{"formula": "trigonal Pb6Se5Te", "sg": "P-3m1", "xc": "r2SCAN meta-GGA", "computed band gap [eV]": 0.73}
{"formula": "triclinic C34H44", "sg": "P-1", "xc": "r²SCAN+rVV10", "remark": "doubtful: the cell isn't fully relaxed", "volume per atom [A^3/atom]": 8.1, "experiment": "volume 8.63 Å³/atom (223 K, diffraction)"}
{"formula": "Ti3Co2Au3", "sg": "P-62m", "case": "+1.12% shear strain between [11-20] and [0001]", "xc": "EAM (force field)", "elastic strain energy [meV per atom]": 0.285, "stress in shear [GPa]": 0.501}
{"formula": "trigonal Zn3SrBa3Br14", "sg": "P31m", "xc": "DFT (PBEsol)", "electron effective mass m* [m_e]": 0.31}
{"formula": "hexagonal VHfSi", "sg": "P-62m", "xc": "DFT-LDA", "net spin moment [μ_B/atom]": 0.14}
{"formula": "orthorhombic Cd3Be2Se4Te", "sg": "Imm2", "xc": "r2SCAN meta-GGA", "electron effective mass m* [m_e]": 0.14}
{"formula": "tetragonal InCoGe", "sg": "P4/nmm", "xc": "r2SCAN meta-GGA", "electronic density of states near the Fermi level (within about 0.2 eV) [states/eV per atom]": 0.348, "spin polarization ratio near the Fermi energy [%]": 1.17, "largest on-site spin moment [μB]": 0.808}
{"formula": "RuIrCo", "sg": "Pmm2", "xc": "r2SCAN meta-GGA", "a-axis lattice constant [Å]": 2.675, "cell parameter along the b axis [Å]": 3.690, "unit cell dimension c [Å]": 7.945, "ρ_calc [g/cm^3]": 14.92, "average nearest-neighbour interatomic distance [Å]": 2.598}
{"formula": "orthorhombic CrSCl", "sg": "Pmmn", "case": "-0.5% biaxial strain in the (001) plane", "xc": "HSE06 hybrid DFT", "net spin moment [μ_B/atom]": 1.00}
{"formula": "monoclinic Al4GaInSe6", "sg": "Cm", "case": "+1.12% shear strain between [010] and [001]", "xc": "r²SCAN+rVV10", "computed Eg (direct) [eV]": 2.127}
{"formula": "monoclinic C6H4BrNO", "sg": "P2_1", "xc": "HSE06+D3", "remark": "doubtful: it relaxed to a cell whose proportions differ from the given one's by over 8%", "computed Eg (direct) [eV]": 2.572}
{"formula": "orthorhombic Mo2NbGe2Si4", "sg": "Fmm2", "xc": "r2SCAN meta-GGA", "volume per atom [A^3/atom]": 14.3}
{"formula": "hexagonal Fe6BSi2", "sg": "P-62m", "xc": "r2SCAN meta-GGA", "a-axis lattice constant [Å]": 6.154, "unit cell dimension c [Å]": 2.937, "ρ_calc [g/cm^3]": 6.930, "average nearest-neighbour interatomic distance [Å]": 2.248, "minimum distance from Fe to its nearest neighbors [Å]": 2.092, "longest Fe–X distance (X = first-shell neighbor) [Å]": 2.937}
{"formula": "tetragonal SnNiPt2", "sg": "P4/mmm", "xc": "DFT (PBEsol)", "Debye temperature from elastic constants [K]": 308.1}
{"formula": "cubic CuPt4U", "sg": "F-43m", "xc": "rVV10", "remark": "doubtful: the cells may be in different spin or electronic states, so their differences needn't come from the stated change", "heat of formation [eV/atom]": -0.48}
{"formula": "monoclinic GaScY6N8", "sg": "P2/m", "xc": "WC", "computed Eg (direct) [eV]": 0.268}